Simulation summary

Formula, Symmetry, System, experiment, Functional, Remark, Result
SiZrO4, I-4m2, -, SiZrO4 (I41/amd): volume = 10.99 Å³/atom (diffraction), rigid-ion Morse (force field), doubtful: it relaxed to a cell whose proportions differ from the given one's by over 8%, mean atomic volume 11.7 Å³/atom
PbCdPt2Ce2, Cm, under biaxial strain of +4.5% in the (001) plane, -, DFT-PBE, -, longest center-to-vertex distance in the Ce coordination polyhedron 3.066 Å; ε⊥ (normal to the (001) plane) -2.996 %
PbGeSi2O8, P3m1, -, -, DFT (r2SCAN), -, electron band mass 0.61 m_e
Sr2NiTeO6, I4/m, +0.5% uniaxial strain along [001], -, DFT (r2SCAN), not the ground state, net spin moment 0.20 Bohr magnetons per atom
Sr3Hf2SnO9, P4/mmm, +5.4% shear strain between [110] and [001], -, RPBE, -, calculated minimum direct band gap 2.993 eV
TeSe, P4/mmm, -, -, DFT-PBEsol, -, cell parameter a 4.092 Å; length of lattice vector c 3.170 Å; ρ 6.463 g/cm3; mean NN distance 2.893 Å
Mn5SbO12, C2/m, -, -, PBE+D3(BJ), -, maximum atom-resolved spin moment 2.848 μ_B
t-tellurium, -, -, "shear modulus = 16 GPa (trigonal), Young's modulus = 41.4 GPa, C11 = 33 GPa (single crystal), C12 = 9.1 GPa (single crystal), C13 = 25 GPa (trigonal, adiabatic), C33 = 70 GPa (trigonal, single crystal)", DFT (LDA), -, Voigt–Reuss–Hill shear modulus 25.05 GPa; VRH-averaged elastic modulus E 62.09 GPa; stiffness matrix element C11 59.37 GPa; stiffness matrix element C12 15.03 GPa; stiffness matrix element C13 35.60 GPa; stiffness matrix element C33 89.16 GPa
ZnSnSb2 (zinc tin antimonide), I-42d, 2 GPa, -, DFT (r2SCAN), without LO-TO splitting, highest phonon wavenumber at q = 0 (without LO–TO splitting) 214 cm^-1
β-NbNO, -, [001] axis strained uniaxially by +1.5%, -, PET-MAD-S 1.6 (machine-learned potential), -, "E(ε) − E(0) 3.082 meV per atom; uniaxial stress (+ tensile, − compressive) 6.029 GPa"
LuF3, P-3m1, at 12 GPa, -, DFT-PBEsol, doubtful, mean atomic volume 11.9 Å³/atom
PdSe2 (palladium diselenide), P6_3/mmc, -, -, vdW-DF-C09, -, mean density of states in a window of roughly ±0.2 eV centred on EF 0.596 states/eV per atom; total energy with respect to the Pbca structure 222.1 meV per atom
TaSi3Ge4, P-4m2, -, -, GFN1-xTB (tight binding), without LO-TO splitting, highest phonon wavenumber at q = 0 (without LO–TO splitting) 346 cm^-1
NiNaSe2, C2/c, under biaxial strain of +2% in the (001) plane, -, DFT-PBE, -, mean atomic volume 22.9 Å³/atom
SnWS3Te, P3m1, -, -, r2SCAN+D3(BJ), -, mean atomic volume 22.2 Å³/atom
tetragonal barium titanium oxide, -, 5 GPa, "BaTiO3 (P4mm) at ambient pressure: highest zone-centre phonon = 515 cm⁻¹ (single crystal, Raman)", rigid-ion Morse (force field), doubtful; without LO-TO splitting, highest phonon wavenumber at q = 0 (without LO–TO splitting) 669 cm^-1